ZnTe (space group F-43m), -1.2% isotropic strain within the (001) plane; PET-MAD-S 1.6+D3(BJ) (machine-learned potential); average volume per atom: 28 Å^3/atom [expt.: unstrained ZnTe (F-43m): volume 28.08 Å³/atom (diffraction)]
YScN2 (space group P3m1); MACE-MPA-0 (machine-learned potential) (remark: doubtful; without LO-TO splitting); top zone-centre optical mode: 506 cm^-1